B₃AlN₄ in P3m1, (112̄0) slab, 6.7 Å thin film
functional: DFT (PBEsol)
surface energy: 1.1 J/m2

Ga in Cmce, (010) surface, 19.1 Å film
functional: DFT (PBE)
density of states within about 0.2 eV of the Fermi level: 0.435 states/eV per atom

MgCdS2 in R3m, (11-20) surface, 8.1 Å film
functional: DFT-LDA
electron affinity: 4.1 eV

GeSi₃ in R3m, (112̄0) slab, 3.9-Å-thick slab passivated with hydrogen
functional: BLYP
electron affinity: 2.6 eV

HfTiN₂ in Pmmn
functional: SevenNet-l3i5 (machine-learned potential)
formation energy: -1.8 eV/atom

MoSi2-type Ti2Pd in I4/mmm, (100) surface, 7.7 Å film
functional: DFT (PBEsol)
work function: 3.8 eV

TaMoCN in P3m1
functional: DFT (PBEsol)
remark: doubtful
mean Fermi velocity: 3.661 10⁵ m/s

Ca2FeO3Cl in P4/nmm, sheet, 1 layer
functional: optB88-vdW
work function: 5.0 eV

Sc₂InAl₂N₅ in R3m, zinc-for-aluminum substitution (ZnAl) (site 2 of 2), 1 out of 8
functional: DFT (PBE)
net spin moment of the cell: 1.001 μB
largest spin moment on one atom: 0.129 μB

LiMnAs in P4/nmm, zinc-for-lithium substitution (ZnLi), 1 out of 8
functional: RPBE
remark: doubtful
density of states within about 0.4 eV of the Fermi level: 0.283 states/eV per atom

Li₂Zn in R3m
functional: DFT (PBE)
calculated band gap: 0.0 eV

Ta₃N₅ in Cmcm, (001) slab, 20.7 Å thin film
functional: PBE0@PBE
calculated smallest direct gap: 3.241 eV

cubic spinel ZnAl₂S₄
functional: MACE-MPA-0 (machine-learned potential)
volume: 18 Å³/atom
experiment: volume = 17.88 Å³/atom (diffraction)

In₃PAsSb in Cm, (010) slab, 4.4 Å thin film
functional: SCAN
remark: doubtful: it includes the strain energy of another functional's geometry
surface energy: 0.4 J/m2

MoTe2 in P21/m, sheet, 1 layer
functional: PBE+D3(BJ)
formation energy: -0.1 eV/atom

BaThTe₄ in C2/m, (110) slab, 11.4 Å thin film
functional: r2SCAN+D4
ionization potential: 5.1 eV